When wurtzite-stannite Cu2HgSiSe4 is calculated with HSE06 hybrid DFT, the computed band gap Eg is 1.08 eV. When SrPbO3 (strontium plumbate) [Imma] is calculated with HSE06 hybrid DFT, the computed band gap Eg is 1.06 eV. In experiments on SrPbO3 (Pnma), the band gap is 1.76 eV (optical). We ran HSE06 hybrid DFT on TaSn2PtS8 [P3m1] (using the TaSn2PtSe8 cell parameters) and found that its computed band gap Eg is 0.00 eV. When IrSn2 [Fm-3m] (-0.75% biaxial strain in the (110) plane) is calculated with HSE12s, the computed band gap Eg is 0.00 eV. Experiment gives unstrained IrSn2 (Fm-3m) a band gap of 0 eV (a metal, no gap). We ran HSE06 hybrid DFT on In2O3 (indium oxide) [P6_3mc] (at a pressure of 12 GPa) and found that its computed band gap Eg is 0.52 eV. Experiment gives In2O3 (Ia-3) an optical gap of 3.75 eV (undoped). We ran DFT (PBEsol) on ZrV5C4 [P3m1] (using the ZrTi5C4 cell parameters) and found that its computed band gap Eg is 0.00 eV. When Al6GaP4As3 [R3m] is calculated with HSE06 hybrid DFT, the computed band gap Eg is 1.77 eV. We ran r2SCANh on Rb2NbSeCl5 [I4mm] and found that its computed band gap Eg is 2.60 eV. We ran HSE06+D3 on LiAsO2 (lithium metaarsenite) [P2_1/m] and found that its computed band gap Eg is 3.89 eV. When SbGa3P4 [P3m1] is calculated with PBEsol+D3(BJ), the computed band gap Eg is 0.00 eV. When a sheet of BiSbTe3 (+4% uniaxial strain along a shortest lattice vector) is calculated with DFT-LDA, the computed band gap Eg is 0.51 eV. We ran HSE06 hybrid DFT on InN (indium nitride) [P4_2/mnm] (-1.5% biaxial strain parallel to (001), zero out-of-plane strain) and found that its computed band gap Eg is 0.96 eV. In experiments on unstrained InN (P63mc), the band gap is 0.7 eV (photoluminescence).